First-principles data

Compound & Symmetry & Functional & Remark & Net magnetic moment [μB/atom] & experiment \\
\hline
hexagonal CrH & - & SCAN & in its own antiferromagnetic order & 0.0 & - \\
CuSO4·5H2O & P-1 & optB86b-vdW & - & 0.0 & - \\
C15 HfV2 & Fd-3m & DFT-LDA & - & 0.0 & - \\
Na₂Ti₂As₂O & I4/mmm & AM05 & - & 0.0 & - \\
Cu₃Mg(OH)₆Cl₂ & P3̄m1 & RPBE & in its own antiferromagnetic order & 0.0 & - \\
chalcopyrite AgFeSe₂ & - & vdW-DF3-opt2 & in its own antiferromagnetic order & 0.0 & - \\
heazlewoodite (Ni₃S₂) & - & rev-vdW-DF2 & - & 0.0 & - \\
BaHo₂CuO₅ & Pnma & revPBE+D3 & in its own antiferromagnetic order; 4f moments left out & 0.0 & - \\
pyrite-type RhSe₂ & Pa3̄ & DFT-LDA & - & 0.0 & - \\
Ba4Ru3O10 & Cmce & AM05 & in its own antiferromagnetic order & 0.0 & - \\
cubic Cs₂KMnF₆ & - & r2SCANh & - & 0.4 & - \\
L10 FePt & - & RPBE & - & 1.7 & net moment = 1.7 μB/atom \\
CeCu₂Si₂ & I4/mmm & GGA-PBE & in its own antiferromagnetic order & 0.0 & - \\
layered LiVO2 & R-3m & r2SCAN0 & in its own antiferromagnetic order & 0.0 & - \\
CrSb₂ & Pnnm & DFT-LDA & in its own antiferromagnetic order & 0.0 & CrSb2 (I4/mcm): saturation moment per atom = 0.4 μB (saturation moment) \\
CuHg(SeO₃)₂ & P2₁/c & rVV10 & in its own antiferromagnetic order & 0.0 & - \\
dioptase (CuSiO₃·H₂O) & - & optB88-vdW & in its own antiferromagnetic order & 0.0 & - \\
C15 NbCo₂ & - & r²SCAN & - & 1.1 & - \\
B20 FeGe & - & AM05 & - & 0.5 & saturation moment per atom = 0.5 μB (cubic B20) \\
FeGe(OH)6 & P1 & r²SCAN & - & 0.1 & - \\
VCl₃ & R3̄ & r2SCAN+D4 & in its own antiferromagnetic order & 0.0 & - \\
Fe₃Si & Fm3̄m & MS2 & in its own antiferromagnetic order & 0.0 & saturation moment per atom = 1.2 μB (saturation magnetization) \\
FeTe₂O₅Br & P2₁/c & GGA-PBEsol & in its own antiferromagnetic order & 0.0 & - \\